Simulation summary

PtAs2 [Pa-3]; DFT (PBE); shear modulus (Hill average) 83.36 GPa; Young's modulus (Hill average) 207.7 GPa; elastic constant C11 290.7 GPa; elastic constant C12 58.84 GPa; elastic constant C44 66.68 GPa; Poisson's ratio (Hill average) 0.246
Sr2HfZrO6 [I4/m]; DFT (PBEsol) (remark: doubtful); hole mass (harmonic mean over directions) 2.323 m_e
Sn3Si2C3 [P3m1], in the Ge3Si2C3 lattice; DFT (PBEsol); density of states within about 0.2 eV of the Fermi level 0.225 states/eV per atom
Gd3Ni7B2 [P6_3/mmc]; PBE+U; largest spin moment on one atom 6.940 μB
Pt2STe, isolated sheet, uniaxial ε = -0.5% along the shortest lattice translation; r2SCAN meta-GGA; density of states within about 0.2 eV of the Fermi level 0.522 states/eV per atom
NaTi2CAs [P4mm]; DFT (PBEsol); calculated band gap 0.00 eV
Pb3ZrNb2O9 [Cmmm]; DFT (PBEsol); volume 13.5 Å³ per atom
Zn2SnGeN4 [Pc], -1.5% biaxial strain in the (010) plane, other dimensions held; DFT (PBE); hole mass (harmonic mean over directions) 0.309 m_e; energy relative to the unstrained cell 6.690 meV/atom; mean in-plane stress, positive in tension -5.528 GPa
MnNiAs2 [P-3m1], -2.4% biaxial strain in the (0001) plane; MACE-MPA-0 (machine-learned potential) (remark: not the ground state); volume 15.2 Å³ per atom
NbW [I41/amd]; PET-OMAD-S (machine-learned potential); volume 16.5 Å³ per atom
NaCuSe [P4/nmm], +2% uniaxial strain along [110]; DFT (PBEsol); volume 18.5 Å³ per atom; vs measured: unstrained NaCuSe (P4/nmm): volume = 19.11 Å³/atom (diffraction)
Ru3PtPdNi [Pmm2]; DFT-LDA; calculated band gap 0.00 eV
GaB2As3 [Imm2]; DFT (PBE) (remark: doubtful); electron effective mass 0.28 electron masses
WN [P-6m2], in the TaN lattice; DFT (PBE); density of states within about 0.2 eV of the Fermi level 0.546 states/eV per atom; mean Fermi velocity 6.603 10⁵ m/s; shear modulus (Hill average) 126.9 GPa; Young's modulus (Hill average) 332.5 GPa; elastic constant C11 503.3 GPa; elastic constant C12 130.1 GPa; vs measured: unstrained WN (phase not stated): Young's modulus = 390 GPa (single crystal)
Sr2LaFeO6 [R-3]; DFT (PBE) (remark: doubtful); calculated band gap 0.70 eV
Cs2ThF6 [P-62m]; r2SCAN meta-GGA; electron effective mass 1.23 electron masses
NiPt [P-6m2]; DFT (PBEsol) (remark: doubtful); mean Fermi velocity 2.405 10⁵ m/s
TaNb2MoCo8 [R3m], +1% (0001) biaxial strain; DFT (PBEsol); density of states within about 0.4 eV of the Fermi level 1.506 states/eV per atom; spin polarisation near the Fermi level -3.65 %; largest spin moment on one atom 0.275 μB; energy relative to the unstrained cell 3.565 meV/atom; mean in-plane stress, positive in tension 5.061 GPa
ScVCl8 [P2]; PBE+D3(BJ); lowest optical phonon at the zone centre (negative if imaginary) 39.11 cm⁻¹
Föppl-structure LiO, ε_biax = +1.5% in the (0001) plane, all other strains zero; r2SCAN meta-GGA (remark: doubtful); hole mass (harmonic mean over directions) 2.906 m_e
Ta2Nb2Mo2C3 [C2/m], +3% (001) biaxial strain; DFT (PBEsol); longest distance from Mo to its first shell of neighbours 2.163 Å; strain normal to the (001) plane -1.489 %
MgZnSe2 [Cm]; DFT-LDA (remark: doubtful: it includes the strain energy of another functional's geometry); formation energy -0.93 eV per atom
NaYAsBr [R3m], at 4 GPa; DFT (PBE); volume 24.9 Å³ per atom
CaSi2 [I41/amd], on the lattice of EuSi2; LAK; density of states within about 0.2 eV of the Fermi level 0.238 states/eV per atom